Calculated properties

1. potassium fluoride (KF) in #225, uniaxially strained by -1% along [001]: PET-OMAD-S+D3(BJ) (machine-learned potential) volume 17.8 Å³ per atom; vs measured: unstrained KF (Fm-3m): volume = 19.11 Å³/atom (diffraction)
2. cubic barium fluoride in #225: GW (G0W0@PBE) calculated bandgap 9.50 eV; vs measured: band gap = 10.6 eV (probably a direct gap, at 298 K, by two-photon absorption)
3. HgCdS2 in P4/mmm: GGA-PBEsol volume 20.1 Å³ per atom
4. aluminum oxide (Al2O3) in #148, -4.5% (0001) biaxial strain, out-of-plane dimension fixed: GW (G0W0@PBE) calculated min. direct gap 9.533 eV; vs measured: unstrained Al2O3 (α, R-3c): band gap = 8.8 eV (direct)
5. ordered Zr0.25Ti0.75S2 in #21, under biaxial strain of -0.5% in the (001) plane: r²SCAN distance from Zr to its farthest first-shell neighbor 2.521 Å, strain perpendicular to the (001) plane 0.368 %
6. Mg2Cd3Hg3O8 in Pm: HSE calculated bandgap 0.92 eV
7. Li2ZnOSe in #123, uniaxially strained by +1.2% along [100]: MACE-MPA-0 (machine-learned potential) min. optical phonon freq. at Γ (imag. as negative) -95.49 cm^-1
8. Li2SrMgP2O8 in #147: GGA-PBE volume 11.0 Å³ per atom
9. titanium disilicide (TiSi2) in #225: GGA-PBEsol density of electronic states g(E) within roughly 0.2 eV on either side of the Fermi level 1.077 states/eV per atom, average Fermi velocity 3.584 10⁵ m/s, unscreened plasma energy averaged over polarisation directions 5.249 eV, orientation-averaged ρλ product 7.667 10⁻¹⁶ Ω m², energy per atom referenced to the Fddd structure 760.2 meV per atom; vs measured: TiSi2 (Fddd): plasma energy = 4.2 eV (optical)
10. ordered CdSe0.8Te0.2 in #119: PET-MAD-S 1.6 (machine-learned potential) (remark: without LO-TO splitting) maximum zone-center phonon frequency (no LO-TO splitting) 190 cm^-1
11. scandium aluminate (ScAlO3) in #160, uniaxially strained by +2% along [11-20]: GGA-PBEsol calculated min. direct gap 4.380 eV
12. CdMnBi2 in #129: GGA-PBEsol E_f 0.26 eV/atom